DFT results

* hexagonal Li3P (P63/mmc), -0.5% biaxial strain in the (11-20) plane: GW (G0W0 from PBE) calculated band gap 1.49 eV
* aluminium antimonide (Cmcm), +3% uniaxial strain along [010], other dimensions held: PBEsol (remark: doubtful) energy relative to the unstrained cell 4.095 meV/atom
* Mn3Sb (Pm-3m): PBEsol energy of formation 0.07 eV per atom
* ordered Al0.5In0.5N (P4/mmm): PBEsol bulk modulus 206 GPa
* B1 carborundum: LDA (remark: doubtful: it includes the strain energy of another functional's geometry) energy relative to the Pmm2 structure -401.7 meV/atom
* cubic aluminum monophosphide: PBE (remark: without LO-TO splitting) top optical phonon 426 cm⁻¹ [experiment: zone-centre TO phonon = 54.6 meV (300 K)]
* BiAgLi2 (F-43m), +0.5% uniaxial strain along [001]: LDA density of states within about 0.2 eV of the Fermi level 0.075 states/eV per atom
* Sn2InCu3Ag2 (Pm): PBEsol density of states within about 0.2 eV of the Fermi level 0.303 states/eV per atom
* ordered Mg0.5Hg0.5S (P-4m2), -3.6% biaxial strain in the (001) plane, other dimensions held: PBEsol energy relative to the unstrained cell 27.49 meV/atom, mean in-plane stress, positive in tension -5.451 GPa
* AlBN2 (Pm), -1.2% biaxial strain in the (001) plane: rev-vdW-DF2 volume 9.4 Å³ per atom
* TaZr2NbSi4 (Pmmm): PBE density of states within about 0.2 eV of the Fermi level 0.484 states/eV per atom
* VTiMoNbO8 (Cm): LDA (remark: doubtful) largest spin moment on one atom 0.808 μB
* C15 ZrZn2 (Fd-3m), at 6 GPa: WC density of states within about 0.2 eV of the Fermi level 1.248 states/eV per atom
* AgAsO2 (C2/m): PBEsol density 5.938 g/cm³, mean distance to the nearest neighbour 1.911 Å, lattice constant a 12.43 Å, lattice constant b 3.058 Å, lattice constant c 6.353 Å, β of the conventional cell 95.50 °
* BiInF4 (Cmmm): r2SCAN mean electron mass 0.70 electron masses
* SnCuGd (P63mc), +2% uniaxial strain along [1-100], other dimensions held: PBEsol largest spin moment on one atom 7.178 μB [experiment: unstrained SnCuGd (P63mc): ordered moment = 6 μB (polycrystal, for Gd, 4 K, neutron powder diffraction)]